barium lead ruthenium oxide BaPbRu2O6 (Imm2, No. 44) by PBE -> ρ_calc 8.191 g/cm^3, average nearest-neighbor distance ⟨dNN⟩ 2.138 angstrom, lattice parameter a 5.692 angstrom, lattice parameter b 8.001 angstrom, c-axis lattice parameter 5.721 angstrom, average distance from the Pb site to its 12 nearest neighbors 2.848 angstrom
platinum palladium nickel silicide PtPd2NiSi4 (Pm, No. 6) by SevenNet-0 (machine-learned potential) (remark: without LO-TO splitting) -> highest phonon wavenumber at q = 0 (without LO–TO splitting) 367 cm⁻¹
copper tantalum niobium oxide Cu2TaNbO6 (R3, No. 146) by PBE -> electron effective mass 0.57 m_e
hcp Ag (P63/mmc), +1.2% biaxial strain in the (10-10) plane by PET-OMat-S (machine-learned potential) (remark: without LO-TO splitting) -> highest phonon wavenumber at q = 0 (without LO–TO splitting) 149 cm⁻¹
indium aluminum hafnium oxide InAlHf2O6 (P4/mmm, No. 123) by PBEsol -> E_f -2.33 eV atom⁻¹
zirconium titanium germanide ZrTiGe2 (Amm2, No. 38) by PBE -> N(E) within ~0.2 eV of EF 0.458 states/eV per atom
sodium niobium oxide Na2Nb4O11 (C2/m, No. 12) by SevenNet-0+D3(BJ) (machine-learned potential) -> bulk modulus B0 55 GPa
L10-ordered FePt, +0.5% biaxial strain in the (001) plane by LDA -> mean carrier speed at the Fermi energy 4.380 10⁵ m/s, spin polarization near the Fermi level -15.29 %, maximum atom-resolved spin moment 2.676 Bohr magnetons, strain energy 0.720 meV per atom, mean in-plane stress σ∥ (positive = tensile) 1.878 GPa [experiment: FePt (P4/mmm): ordered moment = 2.8 μB (for Fe, by neutron diffraction, on a bulk sample)]
cadmium mercury zinc telluride CdHgZn2Te4 (I-4, No. 82), +1.5% uniaxial strain along [110] by HSE06@PBE -> theoretical minimum direct band gap 1.280 eV
Nb3Co3SnGeSi2 (Pm, No. 6), +1% uniaxial strain along [100] by PBEsol -> N(E) within ~0.2 eV of EF 0.872 states/eV per atom, strain energy 0.572 meV per atom, applied uniaxial stress (σ > 0 for tension) 0.775 GPa
Mg2CdZnO4 (Pmm2) by PBEsol -> lattice parameter a 3.071 angstrom, lattice parameter b 4.377 angstrom, c-axis lattice parameter 6.215 angstrom, ρ_calc 5.772 g/cm^3, average nearest-neighbor distance ⟨dNN⟩ 2.127 angstrom
Al4HfZrC5 (R3m) by vdW-DF2 -> N(E) within ~0.4 eV of EF 0.150 states/eV per atom
Hf2Se3Te, sheet, +0.8% biaxial strain in its plane by PBEsol -> strain energy 1.064 meV per atom, mean in-plane 2D stress (positive = tensile) 0.575 N/m
Ti6Ni7Ga16 intermetallic (Fm-3m, No. 225), at 4.5 GPa by PBEsol -> N(E) within ~0.4 eV of EF 0.427 states/eV per atom
rock-salt CdS (Fm-3m) by r²SCAN+D3(BJ) -> G_VRH 40.83 GPa, VRH Young's modulus 105.9 GPa, energy relative to wurtzite 46.13 meV per atom, Voigt-Reuss-Hill Poisson ratio ν_VRH 0.297, polycrystalline P-wave velocity 4.841 km s⁻¹, transverse wave speed cT in a polycrystalline solid 2.603 km s⁻¹ [experiment: CdS (P63mc): shear modulus = 15 GPa, Young's modulus = 45 GPa, longitudinal speed of sound = 4.25 km/s (single crystal, low temperature, resonant Brillouin scattering); CdS (hexagonal, P63mc): Poisson's ratio = 0.38 (293 K, polycrystal average from single-crystal data); CdS (hexagonal, point group 6mm, P63mc): transverse speed of sound = 1800 m/s (single crystal, shear mode)]
huebnerite MnWO4, spins alternating (001) planes by HSE06 -> theoretical band gap 2.43 eV
indium gallium nitride InGa2N3 (P3m1, No. 156), -2% biaxial strain in the (0001) plane by PBE+D3(BJ) -> theoretical band gap 0.47 eV
tantalum niobium carbide TaNbC (P3m1, No. 156), +1.2% uniaxial strain along [1-100] by PBE -> mean atomic volume 14.1 Å^3/atom
vanadium hafnium tantalum selenide VHfTaSe6 (P3m1, No. 156), +3% biaxial strain in the (0001) plane by optB88-vdW -> N(E) within ~0.2 eV of EF 0.492 states/eV per atom, spin polarization near the Fermi level 43.02 %, maximum atom-resolved spin moment 1.355 Bohr magnetons
wurtzite InN (P63mc), -1% uniaxial strain along [0001] by AM05 -> lowest ω_opt(Γ) (< 0 if imaginary) 85.49 cm⁻¹
cobalt silicide Co2Si (P6_3/mmc, No. 194), at 16 GPa by PBEsol -> mean atomic volume 9.7 Å^3/atom [experiment: Co2Si (Pnma) at ambient pressure: volume = 10.89 Å³/atom (diffraction)]
wurtzite InAs (P63mc), -0.5% biaxial strain in the (0001) plane by SevenNet-0 (machine-learned potential) -> lowest ω_opt(Γ) (< 0 if imaginary) 43.29 cm⁻¹
anosovite-type Ta3N5, +0.8% biaxial strain in the (001) plane by PBE -> longest N bond length in the first coordination shell 2.286 angstrom, εzz (z normal to the (001) plane) -0.589 %
lead titanium oxide PbTiO3 (R3m, No. 160) by PBEsol -> theoretical minimum direct band gap 2.225 eV